## cubic perovskite potassium trifluorozincate [Pm3̄m, no. 221], uniaxially strained by -2.4% along [001]
DFT (r2SCAN) results
softest optical mode frequency at q = 0 (negative if unstable): 133.9 cm^-1
ε_∞ (isotropic average): 2.275
isotropically averaged refractive index n(λ → ∞): 1.508
signed birefringence (n_ε − n_ω): -0.002
measured: unstrained KZnF3 (Pm-3m): electronic permittivity 2.17 (single crystal, infrared reflectivity at room temperature), refractive index 1.53 (at 589 nm)

## MgZn₂S₂Se [Imm2, no. 44]
PET-MAD-S 1.6 (machine-learned potential) results
K_0: 65 GPa

## CrAsO₄ (chromium(III) arsenate) [I4̄, no. 82]
DFT (PBE) results
mean atomic volume: 18 Å^3/atom

## Al₄B₄N₇P [Pmm2, no. 25]
r2SCAN+D3(BJ) results
mean atomic volume: 12 Å^3/atom

## Sb2Te3 [R-3m], -4.5% biaxial strain in the (0001) plane
MACE-MPA-0+D3(BJ) (machine-learned potential) results
mean atomic volume: 30 Å^3/atom
measured: unstrained Sb2Te3 (R-3m): volume 31.24 Å³/atom (diffraction)

## TiAl₂ [P3̄m1, no. 164]
DFT (PBEsol) results
mean atomic volume: 16 Å^3/atom
measured: TiAl2 (Cmmm): volume 16.09 Å³/atom (diffraction)

## Rb₂TlScBr₆ [Fm3̄m, no. 225], at 8 GPa
DFT (PBEsol) results
length of lattice vector a: 10.56 angstrom
density ρ: 5.073 g/cm3
average distance from each atom to its closest neighbor: 2.774 angstrom
⟨d⟩ from the Rb site to its 12 NNs: 3.737 angstrom

## TiMo₂S₃Se₃ [P3m1, no. 156]
PBE+D3(BJ) results
formation enthalpy: -0.9 eV atom⁻¹

## EuIn₂Si₂ [P4mm, no. 99]
PW91 results
remark: doubtful
DOS within ~0.2 eV of E_F: 0.131 states/eV per atom
spin polarisation near the Fermi level: -5.23 %

## ordered Ga₀.₈In₀.₂N [R3̄m, no. 166]
HSEsol results
calculated E_gap: 1.6 eV
measured: Ga0.8In0.2N (alloy, P63mc): band gap 2.66 eV (film, 45 nm, band-edge photoluminescence peak)

## Rb4SnO4 [P-1], +3% uniaxial strain along [100]
WC results
remark: doubtful
harmonic average of the effective mass of holes over crystal directions: 2.696 mₑ

## wurtzite cuprous chloride [P6₃mc, no. 186], ε_biax = +3% in the (0001) plane, all other strains zero
DFT (PBEsol) results
strain energy per atom: 11.52 meV/atom
mean in-plane stress (negative in compression): 3.370 GPa